DFT results

Y₃AlO₆ in R3, rhombohedral by HSE06@PBE => calculated Eg (direct) 6.481 eV
Se (elemental selenium) in P3₁21, trigonal, -2% (0001) biaxial strain by LDA => calculated Eg (direct) 0.208 eV [measured: unstrained Se (P3221): smallest direct gap = 1.95 eV (at an unstated temperature)]
ordered CdS₀.₅Te₀.₅ in P4̄m2, tetragonal, +1.5% (110) biaxial strain by HSE06@PBE => calculated Eg (direct) 1.044 eV
ReO3-type tungstic oxide, -0.5% (001) biaxial strain by GW (G0W0@PBE) => calculated Eg (direct) 2.248 eV [measured: unstrained WO3 (P21/c): smallest direct gap = 3.5 eV (direct optical gap, photoelectrochemical)]
cubic SrF2 in Fm-3m, +1.5% biaxial strain in the (001) plane, other dimensions held by PBE+D3(BJ) => calculated Eg (direct) 6.764 eV
LiBeP in P4/nmm, tetragonal by GW (G0W0@LDA) => calculated Eg (direct) 2.475 eV
In₂GaAl₃N₆ in P3m1, trigonal by GW (G0W0@PBE) => calculated Eg (direct) 1.913 eV
2H-SnS2 in P-3m1, -2.4% biaxial strain in the (0001) plane by HSE06@PBE => calculated Eg (direct) 2.705 eV [measured: unstrained SnS2 (CdI2 type, P-3m1): smallest direct gap = 2.88 eV (single crystal, forbidden direct transitions, optical absorption)]
PbSnHf₂O₆ in P4/mmm, tetragonal by PBEsol => calculated Eg (direct) 1.989 eV
tetragonal bismuthyl chloride by r2SCAN+D3(BJ) => calculated Eg (direct) 3.385 eV [measured: smallest direct gap = 3.5 eV (298 K, optical absorption)]
S (sulphur) in P3₁21, trigonal by HSE06+D3(BJ) => calculated Eg (direct) 3.178 eV
Ca₂ZrHfO₆ in P4/mmm, tetragonal by SCAN => calculated Eg (direct) 4.056 eV